Within r²SCAN0, GaMo4S8 (F-43m) is found to have a calculated Eg of 1.75 eV.
Tl2CdSnSe4 (I-42m) (geometry from r2SCAN plus rVV10 nonlocal correlation) was studied in PBEsol-1/2, where its calculated Eg equals 1.73 eV. Measurements on Tl2CdSnSe4 (I-42m) find a band gap of 1.32 eV (300 K, optical absorption).
Within LC-ωPBE, ferroelectric tin hypothiodiphosphate (based on the r2SCAN crystal structure) is found to have a calculated Eg of 7.29 eV.
K2CuGa3Se6 (C2/c) (geometry from r2SCAN plus rVV10 nonlocal correlation) was studied in PBE0, where its calculated Eg equals 3.06 eV.
Within HSE06+D3, zircon-type thulium orthophosphate (remark: 4f levels left out) is found to have a calculated Eg of 8.30 eV.
inverse spinel magnesium ferrite (Imma) was studied in r²SCAN+rVV10, where its calculated Eg equals 0.73 eV.
beta-digallium triselenide (based on the r2SCAN crystal structure) was studied in G0W0@r²SCAN, where its calculated Eg equals 2.45 eV. As measured, it has a band gap of 1.96 eV (β, 300 K, indirect, electroabsorption).
hexagonal LaBr3 (P63/m) (on the r2SCAN+rVV10 structure) was studied in LC-ωPBE, where its calculated Eg equals 9.70 eV. In the lab, it shows a band gap of 5.9 eV.
Within r²SCAN+rVV10, corrected for spin-orbit coupling, OsTe2 (Pa-3) is found to have a calculated Eg of 0.00 eV.
Within B3LYP, pyrite iron disulphide is found to have a calculated Eg of 3.29 eV.
dichromium nitride (P-31m) was studied in rVV10, where its calculated Eg equals 0.00 eV. As measured, it has a band gap of 0 eV (metallic, no gap).
Within PBE0, Ba3InS4Cl (I4/mcm) (geometry from r2SCAN plus rVV10 nonlocal correlation) is found to have a calculated Eg of 4.56 eV.
tetragonal Ru2Ge3 (based on the r2SCAN crystal structure) was studied in LC-ωPBE, where its calculated Eg equals 4.71 eV. When it is measured, the band gap is 0.34 eV (tetragonal high-temperature phase, high-temperature phase, gap derived from resistivity, resistivity vs temperature).
BaLa2ZnO5 (I4/mcm) was studied in HSE06+D3, where its calculated Eg equals 4.62 eV. When it is measured, the optical gap is 4.7 eV (roughly, from a Tauc plot for an indirect gap, at an unstated temperature, by diffuse reflectance, on a powder).
Within HSE06, Zn2In2S5 (R3m) is found to have a calculated Eg of 0.78 eV. Experiment gives it a band gap of 2.62 eV (IIIa, 300 K, direct, E perpendicular to c, reflection).
Within PBE, praseodymium hexaboride (Pm-3m) (remark: 4f levels left out) is found to have a calculated Eg of 0.00 eV.
alpha-disodium tetraborate was studied in B3LYP, where its calculated Eg equals 6.57 eV.
magnesia (Fm-3m) was studied in r²SCAN, where its calculated Eg equals 5.68 eV. In the lab, MgO (Fm-3m) shows a band gap of 7.7 eV (approximate).
Sr-åkermanite (strontium magnesium disilicate) was studied in HSE06, where its calculated Eg equals 6.30 eV. Measurements on it find an optical gap of 7.0 eV (roughly, between 10 K and room temperature, from the excitation spectra of Eu²⁺).
Within PBE0, rock-salt yttrium mononitride (Fm-3m) (based on the r2SCAN crystal structure) is found to have a calculated Eg of 1.75 eV. Experimentally, it has a band gap of 1.5 eV.
sphalerite-type cadmium telluride was studied in HSE06+D3, where its calculated Eg equals 1.69 eV. In the lab, it shows a band gap of 1.56 eV (bulk).
Within PBEsol with its own U and V, zircon lutetium orthovanadate (based on the r2SCAN crystal structure) is found to have a calculated Eg of 3.71 eV. In experiments on it, the band gap is 3.8 eV (single crystal).
Within vdW-DF3-opt2, Bi12TiO20 (I23) is found to have a calculated Eg of 2.27 eV. When it is measured, the band gap is 3.1 eV (optical absorption edge).
Within BLYP, zircon-type yttrium orthovanadate is found to have a calculated Eg of 2.84 eV. As measured, YVO4 (I41/amd) has a band gap of 3.78 eV (optical absorption).